Simulation summary

According to r2SCAN, a (101̄0)-oriented surface of trigonal Sm₃Mg₂Al [P3̄m1] has a vacuum work function of 3.27 eV.
According to r²SCAN+rVV10, rhombohedral Ho₂CTe [R3̄m] (remark: 4f moments left out) has a total magnetic moment per atom of 0.00 μ_B/atom.
According to r2SCAN, layered antiperovskite Li7O2Br3 [I4/mmm] has a ΔHf of -1.84 eV per atom.
According to r2SCAN, a (010)-oriented surface of mullite-type Al₅O₆(BO₃) has an E_surf of 1.47 J/m2.
At the HSE06+D3 level, orthorhombic CsAuTe [Pmma] shows a HSE06 bulk modulus of 19 GPa, a HSE06 shear modulus G of 9 GPa, a HSE06 Young's modulus of 23 GPa, a Debye-averaged speed of sound of 1.259 km/s and a minimum single-crystal shear modulus G_min of 6.1 GPa.
According to r2SCAN, tetragonal YTaSi [P4/nmm] has a ΔHf of -0.68 eV per atom.
According to G0W0 from r²SCAN (with r²SCAN's spin-orbit coupling added), rhombohedral Cd₅Te₄Se [R3m] has a computed direct QP gap (G₀W₀+SOC) of 1.19 eV and a computed Eg,dir − Eg (G0W0+SOC) of 0.00 eV.
At the r2SCAN level, a (112)-oriented surface of orthorhombic Na₂Mo₂O₇ [Cmce] shows an E_surf of 0.48 J/m2.
At the r2SCAN level, a (001)-oriented surface of tetragonal Sc₄AuCd₃ [P4/mmm] shows an E_surf of 1.28 J/m2.
According to r²SCAN+rVV10, rhombohedral (H₃O)I [R3m] has a total magnetic moment per atom of 0.00 μ_B/atom.
According to HSE06, orthorhombic Ag₂MnSiSe₄ [Pmn2₁] has a computed band gap of 1.96 eV.
At the HSE06 level, tetragonal Ag₂MgSnS₄ [P4̄2m] shows a computed band gap of 1.59 eV.
At the HSE06 level, SrFeSbO5 [C2/c] shows a ΔHf of -2.03 eV per atom.
According to r2SCAN, a (101̄0)-oriented surface of trigonal TiVGaN [P3̄m1] has a vacuum work function of 3.91 eV.
At the r2SCAN level, orthorhombic PrNiHg [Cmcm] shows a ρ of 10.03 g cm⁻³ and a Fermi-level density of states of 0.71 per eV per atom.
According to r2SCAN, tetragonal HfNi₂B₂ [I4/mmm] has an elastic shear modulus of 158 GPa and a modulus of elasticity of 392 GPa.
According to derived from r²SCAN and from the RPA on formation and cohesion (on r²SCAN's orbitals), tetragonal La₅Sb₄S [I4/m] has a discrepancy in energy of formation between the random-phase approximation and the exchange-correlation functional of 0.144 eV per atom.
According to r²SCAN+rVV10, orthorhombic Pt₃Pb₂Se₂ [Cmcm] has a ρ of 12.19 g cm⁻³, a formation energy with respect to competing phases of -3 meV/atom, an atomisation energy per atom of 4.68 eV per atom and a Fermi-level density of states of 0.20 per eV per atom.
According to PBEsol+DMFT at 600 K with a fixed double counting, paramagnetic, orthorhombic MnFe₄ [Fmmm] has a charge gap of the paramagnetic DMFT solution of 0.0 eV, a largest unscreened (instantaneous) local moment along one axis within DMFT of 3.16 Bohr magnetons and a maximum persistent local magnetic moment along one axis in the paramagnetic state (DMFT) of 2.74 Bohr magnetons.
According to r²SCAN+rVV10, the (112) surface of AgCdGaTe3 [Cm] has an E_surf of 0.39 J/m2.
According to r²SCAN+rVV10, a (100)-oriented surface of monoclinic Ag₂ZnSnSe₂S₂ [C2] has an E_surf of 0.61 J/m2.
According to r2SCAN, orthorhombic CaLa₂Bi₂ [Pnma] (no spin) has a volume per atom of 36.7 Å³ per atom.
According to AFQMC on the volume (with the RPA's size correction), orthorhombic SrCaSi [Pnma] has an AFQMC bulk modulus of 33.7 GPa, an AFQMC equilibrium volume of 30.24 Å³ per atom and a relative AFQMC correction to the equilibrium volume of -0.2 %. As measured, it has a volume of 30.63 Å³/atom (diffraction).
According to HSE06, Zn2Si2AsP3 [C2] has a computed direct band gap of 1.90 eV.